Computed values

Within hybrid DFT (HSE06), potassium aluminate [Pna2₁] is found to have a mean atomic volume of 14.6 Å3/atom. Experiment gives KAlO2 (Pbca) a volume of 14.35 Å³/atom (diffraction).

cubic manganese hexafluorozirconate [Fm-3m] (-0.5% biaxial strain parallel to (001)) was studied in r2SCAN+rVV10, where its mean atomic volume equals 17.2 Å3/atom.

Within AM05, La₂S₂Te [Immm] is found to have a mean atomic volume of 35.4 Å3/atom.

Within DFT-LDA, ordered Cd₀.₈Mg₀.₂Se₀.₂Te₀.₈ [I-4m2] is found to have a mean atomic volume of 31.8 Å3/atom.

MgTiN2 [R-3m] (at 1.5 GPa) was studied in DFT (PBEsol), where its mean atomic volume equals 9.6 Å3/atom.

CoZnSi [P2₁/m] was studied in hybrid DFT (HSE06), where its mean atomic volume equals 13.5 Å3/atom.

Within DFT (PBEsol), Hf₂ZrRuN₄ [P4mm] is found to have a mean atomic volume of 11.2 Å3/atom.

NiAuAl₂ [R3m] was studied in DFT-LDA, where its mean atomic volume equals 14.4 Å3/atom.

ZrPtAl [P-62m] was studied in HSE12s, where its mean atomic volume equals 17.6 Å3/atom.

Ca2IrZn6 [P-3m1] was studied in SevenNet-l3i5 (machine-learned potential), where its mean atomic volume equals 18.5 Å3/atom.

MgZnS2 [P-4m2] was studied in DFT (r2SCAN), where its mean atomic volume equals 21.0 Å3/atom.

Within optB88-vdW, Mg₆AgSn [P4/mmm] is found to have a mean atomic volume of 21.2 Å3/atom.

ordered IrCo₂Al₀.₅Ga₂.₅ [I4/mmm] was studied in optPBE-vdW, where its mean atomic volume equals 12.8 Å3/atom.

Within HSE12, Au₃Zn₂ [Immm] is found to have a mean atomic volume of 16.2 Å3/atom.

TiNi2Si [P63/mmc] was studied in r2SCAN-L, where its mean atomic volume equals 12.5 Å3/atom.

Fr₂Na₃Cl₅ [C2/m] was studied in HISS, where its mean atomic volume equals 31.1 Å3/atom.

Within DFT (PBEsol), KRb₃Sr₄BiAs₃ [I4mm] is found to have a mean atomic volume of 40.1 Å3/atom.

ordered InSe₀.₅S₀.₅ [R3m] was studied in MACE-MPA-0 (machine-learned potential), where its mean atomic volume equals 26.1 Å3/atom.

Within HISS, rock-salt yttrium nitride (+3% uniaxial strain parallel to [001]) is found to have a mean atomic volume of 14.7 Å3/atom. When unstrained YN (Fm-3m) is measured, the volume is 14.65 Å³/atom (diffraction).

Within optB88-vdW, Zr₃SeS₅ [R3] is found to have a mean atomic volume of 23.1 Å3/atom.

Hf₄PtAg [P4/mmm] was studied in rMS-RPBEl, where its mean atomic volume equals 19.7 Å3/atom.

SrMg₂PtGe [I4mm] was studied in DFT (PBEsol), where its mean atomic volume equals 22.1 Å3/atom.

MgZn₂O₃ [I4/mmm] (+0.8% biaxial strain parallel to (001)) was studied in DFT (r2SCAN), where its mean atomic volume equals 9.7 Å3/atom.

Within DFT (PBEsol), tantalum monoxide [P4/nmm] (+2.4% uniaxial strain parallel to [001]) is found to have a mean atomic volume of 11.4 Å3/atom. As measured, unstrained TaO (Fm-3m) has a volume of 10.50 Å³/atom (diffraction).

BaSrAgBi [F-43m] was studied in rSCAN, where its mean atomic volume equals 35.1 Å3/atom.

Within DFT (r2SCAN), Ca₄TaSbN₆ [C2] is found to have a mean atomic volume of 15.7 Å3/atom.

Within DFT (r2SCAN), Sr₂BaGa [P4mm] is found to have a mean atomic volume of 44.3 Å3/atom.

Within DFT (r2SCAN), RhIr₂Mg₃ [P4/mmm] is found to have a mean atomic volume of 14.8 Å3/atom.

Within WC, Nb₂IrZn [P4/mmm] is found to have a mean atomic volume of 15.7 Å3/atom.

Within SevenNet-l3i5 (machine-learned potential), ZrMnAu₄ [C2/m] is found to have a mean atomic volume of 18.4 Å3/atom.

La₄O [Pm-3m] was studied in r2SCAN+rVV10, where its mean atomic volume equals 27.7 Å3/atom.

Pb₃ZnS₂Te₂ [R3m] was studied in DFT (r2SCAN), where its mean atomic volume equals 35.7 Å3/atom.